First-principles data

HSE06 gives a sheet of TlCuSe (P4/nmm) (2 layers) a theoretical smallest valence-to-conduction band gap at the same k-point of 1.561 eV.
MS-B86bl predicts that SrS3 (Aea2) has a theoretical smallest valence-to-conduction band gap at the same k-point of 1.672 eV.
HSE06 gives the (110) surface of Cd2OS (Cmc21) (7.0 Å film) (remark: doubtful: the cells may differ in a second way, such as a distortion that only some of them made, so their differences needn't come from the stated change) a theoretical smallest valence-to-conduction band gap at the same k-point of 2.320 eV.
r²SCAN+D4 gives the tetragonal F4 O2 Rb2 Te1(101) surface (#87) (10.2-Å-thick slab) a theoretical smallest valence-to-conduction band gap at the same k-point of 4.179 eV.
HSE06 gives the rhombohedral ordered Mg0.8Zn0.2Se(11-20) surface (#160) (8.3-Å-thick slab) a theoretical smallest valence-to-conduction band gap at the same k-point of 3.505 eV.
HSE12 gives the monoclinic Mg1 O4 Sn1 Zn2(010) surface (#8) (6.7-Å-thick slab) a theoretical smallest valence-to-conduction band gap at the same k-point of 3.563 eV.
HISS predicts that monoclinic Pb4 Se2 Sn1 Te3 (#12) has a theoretical smallest valence-to-conduction band gap at the same k-point of 0.858 eV.
r²SCAN+SOC predicts that the imiterite Ag2HgS2(010) surface (7.9-Å-thick slab) has a theoretical smallest valence-to-conduction band gap at the same k-point of 1.116 eV.
HSE06 predicts that the double perovskite Sr2LuBiO6(010) surface (5.9-Å-thick slab) has a theoretical smallest valence-to-conduction band gap at the same k-point of 2.697 eV.
r²SCAN+D3(BJ)-ATM predicts that the (010) surface of CaP4 (P21/c) (12.9 Å film) has a theoretical smallest valence-to-conduction band gap at the same k-point of 1.072 eV.
HSE06+D3(BJ) predicts that a 2D slab of orthorhombic S2 Se2 Sn1 Zr1 (#31) (3 monolayers) has a theoretical smallest valence-to-conduction band gap at the same k-point of 1.469 eV.
HSE06 predicts that the orthorhombic ordered Cd0.4Zn0.6S0.8Se0.2(100) surface (#44) (5.9-Å-thick slab) has a theoretical smallest valence-to-conduction band gap at the same k-point of 2.780 eV.
HSE06 predicts that the (11-20) surface of Cd3Hg2STe4 (R3m) (9.0 Å film) has a theoretical smallest valence-to-conduction band gap at the same k-point of 1.807 eV.
HSE12 gives the (11-20) surface of LiO (P-6m2) (6.2 Å film) a theoretical smallest valence-to-conduction band gap at the same k-point of 4.335 eV. In the lab, bulk LiO (P63/mmc) shows an optical gap of 3.0 eV (powder, 295 K, UV/Vis diffuse reflectance).
HSE06+D3(BJ) gives a 2D slab of triclinic Ba1 F12 V2 (#1) (2 monolayers) a theoretical smallest valence-to-conduction band gap at the same k-point of 4.977 eV.
HSE06 gives the (010) surface of CdZnO2 (Pna21) (10.3 Å film) a theoretical smallest valence-to-conduction band gap at the same k-point of 2.084 eV.
r2SCAN gives the monoclinic Ag2 Hg1 S3 Sn1 Te1(010) surface (#8) (16.3-Å-thick slab) a theoretical smallest valence-to-conduction band gap at the same k-point of 0.950 eV.
HSE03 gives the (110) face of cubic cesium hexabromotungstate(IV) (#225) (11.2-Å-thick slab) (remark: doubtful) a theoretical smallest valence-to-conduction band gap at the same k-point of 0.371 eV.
HSE06 predicts that a (101)-oriented film of As1 Ba1 Ca1 F1 (around 8 Å in thickness, indices relative to the ordered structure's axes, outermost Ca exchanged for Cd) has a theoretical smallest valence-to-conduction band gap at the same k-point of 2.036 eV.
HSE06 gives the scheelite lutetium orthoniobate(001) surface (#88) (5.4-Å-thick slab) a theoretical smallest valence-to-conduction band gap at the same k-point of 5.937 eV.
OFR2 predicts that monoclinic As1 Au1 Sn1 (#5) (remark: doubtful: the gap is so narrow that the bands may be crossed or inverted) has a theoretical smallest valence-to-conduction band gap at the same k-point of 0.594 eV.
HSE06 predicts that the tetragonal In1 K1 Te2(100) surface (#140) (12.8-Å-thick slab) has a theoretical smallest valence-to-conduction band gap at the same k-point of 2.146 eV.
GW (G₀W₀@r²SCAN) predicts that trigonal Pb1 Te2 Zn1 (#156) has a theoretical smallest valence-to-conduction band gap at the same k-point of 0.917 eV.
r2SCAN predicts that the rhombohedral Pt1 Te1 Y2(11-20) surface (#160) (6.2-Å-thick slab) (remark: doubtful: the gap is so narrow that the bands may be crossed or inverted) has a theoretical smallest valence-to-conduction band gap at the same k-point of 0.081 eV.
HSE06 predicts that the (001) surface of TlHgCl3 (Pnma) (13.9 Å film) has a theoretical smallest valence-to-conduction band gap at the same k-point of 3.839 eV. Experiment gives bulk TlHgCl3 (Pnma) a band gap of 2.74 eV (single crystal, 292 K, optical absorption edge).
HSEsol predicts that a 2D slab of monoclinic Br2 Cl1 In1 (#5) (3 monolayers) has a theoretical smallest valence-to-conduction band gap at the same k-point of 4.198 eV.
HISS predicts that the tetragonal Cd1 Rb2 Sn1 Te4(100) surface (#121) (8.8-Å-thick slab) has a theoretical smallest valence-to-conduction band gap at the same k-point of 2.422 eV.
HISS gives the (100) surface of InAlSe2 (P-1) (14.8 Å film) a theoretical smallest valence-to-conduction band gap at the same k-point of 1.951 eV.
HSE06 gives the (100) surface of Mg2Zn3S5 (I-4m2) (3.9 Å film) a theoretical smallest valence-to-conduction band gap at the same k-point of 4.139 eV.
HSE06 gives the tetragonal Au1 Ba1 Ni1 P1(100) surface (#129) (3.9-Å-thick slab) a theoretical smallest valence-to-conduction band gap at the same k-point of 0.838 eV.
LDA gives a (11-20)-oriented film of In4 N1 P3 (t ≈ 10 Å, outermost P atoms replaced with Sb) a theoretical smallest valence-to-conduction band gap at the same k-point of 0.495 eV.
HSE06+D3 predicts that rhombohedral cadmium diiodide (#166) has a theoretical smallest valence-to-conduction band gap at the same k-point of 3.492 eV. Measurements on CdI2 (P63mc) find a smallest direct gap of 3.8 eV (at an unstated temperature, by optical reflectivity, on a single crystal).